Calculated properties

CaZrC₄ [P-1, no. 2] by GGA-PBEsol => volume 12.7 Å³/atom
cotunnite (PbCl₂), +2.25% (010) biaxial strain by GGA-PBE => volume 29.0 Å³/atom; vs experimental value: unstrained PbCl2 (Pnma): volume 25.91 Å³/atom (diffraction)
BaSrScNbO₆ [P4/nmm, no. 129], -1.2% uniaxial deformation along [110] by PET-OMAD-S (machine-learned potential) => volume 13.4 Å³/atom
SnSi₂O₆ [C2, no. 5] by MACE-MPA-0 (machine-learned potential) => volume 14.9 Å³/atom
CdIn2GeO6 [P-6m2], at 5 GPa by LDA => volume 12.3 Å³/atom
LuYAl₂O₆ [P4/mmm, no. 123], at a pressure of 4.5 GPa by GGA-PBEsol => volume 9.7 Å³/atom
SnSi₃C₄ [Amm2, no. 38] by GFN1-xTB (tight binding) => volume 11.7 Å³/atom
SnSi₇ [P3m1, no. 156] by MACE-MPA-0 (machine-learned potential) => volume 22.2 Å³/atom
V3Sb2 [R-3m] by r²SCAN => volume 17.8 Å³/atom
SrTiO3 [P63/mmc], -1% uniaxial strain along [1-100] by rigid-ion Morse (force field) => volume 12.5 Å³/atom; vs experimental value: unstrained SrTiO3 (Pm-3m): volume 11.91 Å³/atom (diffraction)
Fe₆CuSn₄ [R-3m, no. 166], at a pressure of 20 GPa by PET-OMat-S (machine-learned potential) => volume 13.5 Å³/atom
Sn₂Ge₃Si₃ [Cm, no. 8], -0.5% uniaxial deformation along [100] by PET-MAD-S 1.6 (machine-learned potential) => volume 24.5 Å³/atom